First-principles data

PBEsol run on Al₂Co (space group #70), in the unit cell of CoCd₂ finished: net moment = 0.09 μB per atom
mBEEF run on PuRbCO₅ (space group #194) finished: net moment = 0.38 μB per atom
r2SCAN run on SnMnNa₂S₄ (space group #82), in the unit cell of Na₂MnSnSe₄ finished: net moment = 0.00 μB per atom
PBEsol run on Al₂CoPt₂MnTi₂ (space group #115) finished: net moment = 0.13 μB per atom
TM run on VNa₂S₂F (space group #12) finished: net moment = 0.00 μB per atom
optPBE-vdW run on Ti2CrN (space group R3m) finished: net moment = 0.54 μB per atom
PBEsol+SOC run on Al₃NiFe₂ (space group #123), in the unit cell of Fe₂IrAl₃ finished: net moment = 0.18 μB per atom
r2SCAN run on PtPd₃CoRu₅ (space group #25) (remark: doubtful) finished: net moment = 0.33 μB per atom
AM05+SOC run on Ni₅Ir (space group #189), under biaxial strain of +1.5% in the (0001) plane finished: net moment = 0.63 μB per atom
WC run on GaRuF₆ (space group #148) finished: net moment = 0.12 μB per atom
HSE06 run on Mn3FePd4 (space group P4/mmm) (remark: not the ground state) finished: net moment = 2.18 μB per atom
HSE06 run on CuNa₂F₄ (space group #14), under biaxial strain of -1.2% in the (010) plane finished: net moment = 0.14 μB per atom
BLYP run on H4MnAs3NS6 (space group R3), +2.25% biaxial strain in the (0001) plane finished: net moment = 0.33 μB per atom
PBEsol run on RhIrMn₃Te₈ (space group #8), pressure: 4 GPa finished: net moment = 0.50 μB per atom
r2SCAN run on NiCoMnV (space group #47) (remark: doubtful: it relaxed to a cell whose proportions differ from the given one's by over 8%) finished: net moment = 0.70 μB per atom
vdW-DF-C09 run on CoNb₂ (space group #164) finished: net moment = 0.34 μB per atom
r2SCAN run on GaNi₂Co (space group #123), under biaxial strain of -2% in the (001) plane finished: net moment = 0.55 μB per atom
PBEsol run on TiFe2Cd (space group P4/mmm) (remark: doubtful) finished: net moment = 0.60 μB per atom
PBEsol run on IrCo₅ (space group #123), under biaxial strain of -0.5% in the (001) plane finished: net moment = 1.28 μB per atom
WC run on MnCo2Al5 (space group I4/mmm) finished: net moment = 0.23 μB per atom
PBEsol run on Ni₃Co₄Pt (space group #25) finished: net moment = 1.13 μB per atom
HLE16 run on C14H16Cu2N8S4 (space group P-1) finished: net moment = 0.05 μB per atom
r2SCAN run on LiNi₂Mn (space group #225), in the unit cell of MnPd₂Li finished: net moment = 1.27 μB per atom
HSE06 run on Cu₄Co₃Fe₃ (space group #156), in the unit cell of Fe₃Co₃Pd₄ finished: net moment = 1.62 μB per atom
HSE06 run on MoMn₂S₂Se₄ (space group #156) finished: net moment = 0.67 μB per atom
r2SCAN run on Ag₂NiPd₉ (space group #123), under biaxial strain of -3% in the (001) plane (remark: doubtful: the k-mesh, or the interpolation on it, may be too coarse) finished: net moment = 0.23 μB per atom
WC run on ZnRuBa₂O₆ (space group #139), in the unit cell of Sr₂RuZnO₆ finished: net moment = 0.19 μB per atom
PBEsol run on IrNi₇ (space group #123) finished: net moment = 0.46 μB per atom
PBEsol run on pyrochlore V₂Lu₂O₇, ferromagnetic (001) sheets with alternating magnetization finished: net moment = 0.00 μB per atom [experiment: V2Lu2O7 (Fd-3m): net moment = 0.176 μB/atom (at 5 K, by magnetisation measurements, on a polycrystal)]
HSE06 run on TiCsSe₂ (space group #15), -3% biaxial (100) strain at constant perpendicular cell length finished: net moment = 0.25 μB per atom
HSE06 run on hexagonal AlPdGd finished: net moment = 2.45 μB per atom
r2SCAN run on AgCo4Ni3 (space group P3m1), -2.25% biaxial strain in the (0001) plane, other dimensions held finished: net moment = 1.11 μB per atom